When a freestanding sheet of GaInSe2 is calculated with DFT-r2SCAN, the ΔH_f is -0.6 eV/atom.
When HfZr2Ti3N6 [C2/m] is calculated with DFT-PBEsol, the ΔH_f is -1.9 eV/atom.
When HfZrV2S8 [P1] is calculated with DFT (LDA) (remark: doubtful: it includes the strain energy of another functional's geometry), the ΔH_f is -1.3 eV/atom.
We ran MACE-MPA-0+D3(BJ) (machine-learned potential) on chalcopyrite As2SnZn [I-42d] and found that its ΔH_f is -0.2 eV/atom. Experimentally, it has a formation enthalpy of -58.6 kJ/mol.
We ran PET-OMAD-S (machine-learned potential) on fluorite-type AuGa2 and found that its ΔH_f is -0.2 eV/atom.
We ran rev-vdW-DF2 on WGeSi [I4mm] (remark: doubtful: it includes the strain energy of another functional's geometry) and found that its ΔH_f is 0.0 eV/atom.
We ran DFT (LDA) on AsInPd2 [Pmn21] and found that its ΔH_f is -0.5 eV/atom.
We ran DFT-PBEsol on As5In6P [Cm] (remark: doubtful: it includes the strain energy of another functional's geometry) and found that its ΔH_f is -0.2 eV/atom.
When AlGa2In5Sb8 [Amm2] is calculated with r²SCAN+D3(BJ)-ATM+SOC (remark: doubtful: it includes the strain energy of another functional's geometry), the ΔH_f is -0.2 eV/atom.
When MgS8Sc4Zn [F-43m] is calculated with DFT-r2SCAN, the ΔH_f is -2.0 eV/atom.
We ran PBE+rVV10L on a sheet of In3AlGa2Se6 (remark: doubtful: it includes the strain energy of another functional's geometry) and found that its ΔH_f is -0.5 eV/atom.
We ran PET-OMAD-S (machine-learned potential) on Ge3S2SeSn3Te3 [Cm] and found that its ΔH_f is -0.3 eV/atom.
We ran PET-OMat-S (machine-learned potential) on Ga4Sb3P [P-43m] and found that its ΔH_f is -0.2 eV/atom.
When Li2O5Si2 [Ccc2] is calculated with WC (remark: doubtful: it includes the strain energy of another functional's geometry), the ΔH_f is -2.6 eV/atom. In experiments on Li2O5Si2 (Ccc2), the formation enthalpy is -2.903 eV/atom (298 K, crystalline, from the elements).
We ran DFT-r2SCAN on HfO8Si2Sn [Fmm2] and found that its ΔH_f is -2.7 eV/atom.
We ran DFT-PBE on FeB-type SiTi (remark: doubtful: it includes the strain energy of another functional's geometry) and found that its ΔH_f is -0.8 eV/atom. When it is measured, the formation enthalpy is -39.2 kcal/mol, or -0.85 eV/atom (orthorhombic).
When Heusler Cu2InSc is calculated with PET-OMat-S (machine-learned potential), the ΔH_f is -0.3 eV/atom.
When a sheet of ZrTe2 [P-3m1] (1 layer) is calculated with DFT (LDA), the ΔH_f is -0.9 eV/atom.
We ran PW91 on Ge2HfSi2Ti [C2] (remark: doubtful: it includes the strain energy of another functional's geometry) and found that its ΔH_f is -0.4 eV/atom.
We ran RPBE on HfO4Si [Pmma] (remark: doubtful: it includes the strain energy of another functional's geometry) and found that its ΔH_f is -2.9 eV/atom. As measured, HfO4Si (I41/amd) has a formation enthalpy of -2050 kJ/mol (powder, 298 K, drop solution calorimetry).
When Si2CGe [Cm] is calculated with DFT-PBEsol, the ΔH_f is 0.2 eV/atom.
When Bi2Ca [Cmcm] is calculated with DFT-r2SCAN, the ΔH_f is -0.6 eV/atom.
We ran DFT-PBEsol on Pt5Y [P6/mmm] and found that its ΔH_f is -0.7 eV/atom.
When Hf3Se8Zr [P2/m] is calculated with DFT-PBEsol (remark: doubtful: it includes the strain energy of another functional's geometry), the ΔH_f is -1.3 eV/atom.
We ran WC on rock-salt InAs [Fm-3m] (remark: doubtful: it includes the strain energy of another functional's geometry) and found that its ΔH_f is -0.1 eV/atom. Experiment gives InAs (cubic, F-43m) a formation enthalpy of -58 kJ/mol.
We ran PET-MAD-S 1.6 (machine-learned potential) on Au2Ge3K6Si5 [Pm] and found that its ΔH_f is -0.2 eV/atom.
When matlockite-type BrFSr [P4/nmm] is calculated with DFT-PBEsol, the ΔH_f is -3.2 eV/atom.
When LaLuO3 [Imma] is calculated with SevenNet-0 (machine-learned potential), the ΔH_f is -3.6 eV/atom.
We ran DFT-PBEsol on BCo [Pnma] and found that its ΔH_f is -0.5 eV/atom.
We ran MACE-MPA-0 (machine-learned potential) on AuLi3 [Fm-3m] and found that its ΔH_f is -0.4 eV/atom.
When CdHg5S6 [P31m] is calculated with DFT-PBE, the ΔH_f is -0.2 eV/atom.
When Al4N3P [P3m1] is calculated with PET-MAD-S 1.6 (machine-learned potential), the ΔH_f is -1.2 eV/atom.